Formula  Space group  System  lab value  Method  Result
InGaSb2  P3m1  +1% uniaxial strain along [1-100]  -  GGA-PBE  lattice constant a 4.562 Å; lattice constant c 7.468 Å; density 5.316 g/cm³; mean distance to the nearest neighbour 2.747 Å; shortest distance from In to its first shell of neighbours 2.825 Å; longest distance from In to its first shell of neighbours 2.874 Å
Ge2SeTe  P4/mmm, No. 123  -  -  r2SCAN meta-GGA  lattice constant a 4.107 Å; lattice constant c 5.807 Å; density 5.964 g/cm³; mean distance to the nearest neighbour 2.904 Å
quaternary Heusler RuFeCoSi  -  -  a = 5.77 Å (powder X-ray diffraction)  DFT-LDA  lattice constant a 5.664 Å; density 8.916 g/cm³; mean distance to the nearest neighbour 2.453 Å
Si2GeC  P-4m2, No. 115  -0.8% uniaxial strain along [110]  -  GGA-PBEsol  lattice constant a 3.414 Å; lattice constant c 5.133 Å; density 3.909 g/cm³; mean distance to the nearest neighbour 2.061 Å; shortest distance from Ge to its first shell of neighbours 2.324 Å; longest distance from Ge to its first shell of neighbours 2.324 Å
Al2PAs  R3m  -  -  GGA-PBE  lattice constant a 3.972 Å; lattice constant c 38.93 Å; density 2.995 g/cm³; mean distance to the nearest neighbour 2.414 Å; shortest distance from P to its first shell of neighbours 2.386 Å; longest distance from P to its first shell of neighbours 2.415 Å
Pb2P2O7  P21/c, No. 14  +4.5% biaxial strain in the (001) plane  unstrained Pb2P2O7 (P-1): density 6.52 g/cm³  GGA-PBEsol  lattice constant a 5.349 Å; lattice constant b 10.62 Å; lattice constant c 7.192 Å; density 5.258 g/cm³; mean distance to the nearest neighbour 1.669 Å; shortest distance from P to its first shell of neighbours 1.516 Å
Ge3SiO8  Immm, No. 71  -1.2% uniaxial strain along [100]  -  GGA-PBE  lattice constant a 5.638 Å; lattice constant b 6.280 Å; lattice constant c 6.298 Å; density 5.570 g/cm³; mean distance to the nearest neighbour 1.838 Å; shortest distance from Si to its first shell of neighbours 1.786 Å
W2Se3Te  P3m1  -  -  PBE+D3(BJ)  lattice constant a 3.332 Å; lattice constant c 13.03 Å; density 9.707 g/cm³; mean distance to the nearest neighbour 2.569 Å
Cd5SSe4  R3m, No. 160  +1% biaxial strain in the (001) plane  -  GGA-PBEsol  lattice constant a 4.311 Å; lattice constant c 51.85 Å; density 5.431 g/cm³; mean distance to the nearest neighbour 2.611 Å; shortest distance from S to its first shell of neighbours 2.532 Å; longest distance from S to its first shell of neighbours 2.586 Å
TiNI  -  sheet, +2% uniaxial strain along a shortest lattice vector  -  GGA-PBEsol  lattice constant a 3.563 Å; lattice constant b 3.924 Å; mean distance to the nearest neighbour 2.269 Å; height between the outermost atoms 5.705 Å; shortest distance from N to its first shell of neighbours 1.996 Å; longest distance from N to its first shell of neighbours 2.031 Å
CoFe  Imma, No. 74  -0.8% biaxial strain in the (001) plane  unstrained CoFe (phase not stated): density 8031 kg/m³  GGA-PBEsol  lattice constant a 2.762 Å; lattice constant b 3.917 Å; lattice constant c 7.974 Å; density 8.837 g/cm³; mean distance to the nearest neighbour 2.397 Å; shortest distance from Co to its first shell of neighbours 2.397 Å
SiO2  P6222, No. 180  -  a = 5.01, c = 5.446 Å (β-quartz), density 2533 kg/m³ (β-quartz, high-temperature phase)  GGA-PBEsol  lattice constant a 5.086 Å; lattice constant c 5.566 Å; density 2.400 g/cm³; mean distance to the nearest neighbour 1.617 Å; shortest distance from Si to another atom 1.617 Å